Simulation summary

SrPtH4 (Immm), +1.12% shear strain between [001] and [100]
functional: DFT (LDA)
computed VBM–CBM gap: 1.1 eV

tetragonal Na₄SeO₅ (#79)
functional: DSH
computed VBM–CBM gap: 6.0 eV

BaPbMnO4 (I4mm)
functional: DFT-HSE06
computed VBM–CBM gap: 1.2 eV

tetragonal TiGeO₄ (#82), ε_biax = -0.75% in the (001) plane
functional: DFT-PBEsol
computed VBM–CBM gap: 4.1 eV

orthorhombic Ag₃Pd₃InSb (#44), ε_biax = +2.4% in the (010) plane
functional: DFT-HSE06
computed VBM–CBM gap: 0.0 eV

1T-TiS₂
functional: SCAN+rVV10
computed VBM–CBM gap: 0.2 eV
experiment: band gap 0.3 eV (give or take 0.1, an indirect gap, at an unstated temperature, by angle-resolved photoemission, on a nearly stoichiometric sample)

tetragonal Ba₂AuAg₃Ge₄ (#115), cell parameters taken from Ba₂AuAg₃Sn₄
functional: AM05
computed VBM–CBM gap: 0.0 eV

tetragonal LuGaSn₂ (#129)
functional: HISS
computed VBM–CBM gap: 0.0 eV